Computed values

## ZrTaMo2S8 (zirconium tantalum molybdenum sulfide) in P-6m2, Se-for-S substitution (site 1 of 4), substitution level 1/32
r2SCAN+D3(BJ) results
cell parameter a: 3.304 Å
lattice parameter c: 24.63 Å
average nearest-neighbor distance at the 3-coordinate dopant site: 2.643 Å
ΔV_atom/V_atom: 0.439 %

## Ir2Zn2Ga intermetallic in P4/mbm
LDA results
density of states within about 0.4 eV of the Fermi energy: 0.288 states/eV per atom

## Sc10TaGe5 (scandium tantalum germanide) in Amm2, intermediate pair configuration
r²SCAN results
density of states within about 0.4 eV of the Fermi energy: 0.739 states/eV per atom

## 1T-vanadium diselenide, Si-for-Se substitution, substitution level 1/18
BEEF-vdW results
remark: doubtful: it includes the strain energy of another functional's geometry
substitution energy E_sub: 2.20 eV

## C1 F1 O3 Tl3 in P63/m, Hg-for-Tl substitution, substitution level 1/12
WC results
calculated largest gap near EF: 1.452 eV
calculated HOMO-LUMO energy gap ΔEHL: 0.000 eV

## Pd2AuSn4 intermetallic in C2/m, (110) surface, t_film = 11.2 Å
vdW-DF-cx results
work function: 4.29 eV

## La5AgS8 (lanthanum silver sulfide) in I-4, neutral antisite Ag on the La sublattice (site 2 of 2), vs. pure elements, 28 atoms/cell
r²SCAN results
formation enthalpy: 7.09 eV

## PdAu4 intermetallic in I4/m
EAM (force field) results
cell volume per atom: 16.5 Å³/atom

## Sc3In3TiSe8 (scandium indium titanium selenide) in R-3m
PET-OMat-S (machine-learned potential) results
ΔEf: -1.17 eV atom⁻¹

## D019 Ni3Sn, Y-for-Sn substitution, substitution level 1/6
vdW-DF3-opt2 results
substitution energy E_sub: -0.10 eV

## MgY2Rh3 intermetallic in P-3m1, Ir-for-Rh substitution (next to 4 Mg and 4 Y), substitution level 1/18
GGA-PBEsol results
substitution energy E_sub: 0.33 eV

## RhPd7 intermetallic in Fm-3m, Cu-for-Rh substitution, substitution level 1/4
r²SCAN results
remark: doubtful: it includes the strain energy of another functional's geometry
substitution energy E_sub: -0.33 eV

## Pt1 S8 Se2 Sn4 in P3m1, As-for-Se substitution (next to 3 Pt), substitution level 1/6
HSE06+D3(BJ) results
remark: doubtful: it includes the strain energy of another functional's geometry
substitution energy E_sub: 0.96 eV

## double perovskite La2ZnRhO6 (010), t_film = 5.7 Å
r²SCAN results
magnetic moment per atom: 0.10 μB/atom

## L10 FeNi in P4/mmm, (110) surface, 8.7 Å film
LDA results
remark: doubtful: it includes the strain energy of another functional's geometry
surface energy σ: 3.35 J/m²

## LiRuO3 in R-3c, (11-20) surface, 7.6 Å film
HSE results
density of states within about 0.2 eV of the Fermi energy: 0.343 states/eV per atom

## In5Bi intermetallic in R32
GGA-PBEsol results
ΔEf: 0.02 eV atom⁻¹

## Ti2RhN in R-3m, (11-20) surface, 8.7 Å film
HSE results
calculated VBM–CBM gap: 0.00 eV

## BaY2O4 (barium yttrium oxide) in Fd-3m
AK13 results
electron effective mass m*: 0.91 m_e

## W3Ag intermetallic in Immm, (010) surface, t_film = 6.6 Å
r²SCAN results
calculated VBM–CBM gap: 0.00 eV

## Ge3N4 (germanium(IV) nitride) in I41/amd, Pt-for-Ge substitution (6-fold site), substitution level 1/12
MACE-MPA-0 (machine-learned potential) results
substitution energy E_sub: 2.11 eV

## Rh9Co2Zn in P4/mmm, neutral Co vacancy, 48-atom cell
HISS results
maximum site-projected spin moment: 2.559 Bohr magnetons

## Rh3Sn4 intermetallic, (100)-cut slab, about 12 Å thick, with nickel in place of the outermost rhodium
HISS results
calculated VBM–CBM gap: 0.00 eV

## W2IrPt intermetallic in P4/mmm
r2SCAN+rVV10+SOC results
cell volume per atom: 14.9 Å³/atom

## As1 C2 Sb1 Zr4 in P-6m2, neutral interstitial O atom, vs. pure elements, 32 atoms/cell
r²SCAN results
formation enthalpy: -2.07 eV

## wurtzite InAs in P63mc, Al substituting for In, 5.56% Al
HSE results
remark: doubtful
calculated largest gap near EF: 0.535 eV
calculated HOMO-LUMO energy gap ΔEHL: 0.535 eV
experiment: InAs (wurtzite, P63mc): band gap = 0.44 eV (nanostructure, 300 K, polarized photocurrent spectroscopy)

## Ba2CuO4 (barium copper oxide) in I4/mmm, (001) surface, t_film = 12.8 Å
rev-vdW-DF2 results
density of states within about 0.2 eV of the Fermi energy: 0.735 states/eV per atom

## InAl2P3 in Cc, S substituting for P (site 3 of 3), 1 in 24
r²SCAN results
cell parameter a: 6.863 Å
lattice constant b: 11.92 Å
lattice parameter c: 6.846 Å
average nearest-neighbor distance at the 4-coordinate dopant site: 2.530 Å
ΔV_atom/V_atom: -0.258 %

## BaEu3Ti4O10 (barium europium titanium oxide) in I4/mmm
HSEsol results
density of states within about 0.4 eV of the Fermi energy: 0.204 states/eV per atom
spin polarisation in the vicinity of the Fermi level: 29.92 %
maximum site-projected spin moment: 6.880 Bohr magnetons

## MnFe in P-3m1
r²SCAN results
remark: doubtful: it includes the strain energy of another functional's geometry
alloy formation energy referenced to the P6/mmm phases of iron and manganese: 135.0 meV per atom

## Ag1 Br1 O2 Sr2 in R-3m
r2SCAN+D3(BJ) results
cell volume per atom: 22.8 Å³/atom

## Sb5 Sc1 Se3 Te6 in Cm, atomically thin sheet, 2-layer slab
rVV10 results
remark: doubtful
electron affinity χ: 4.89 eV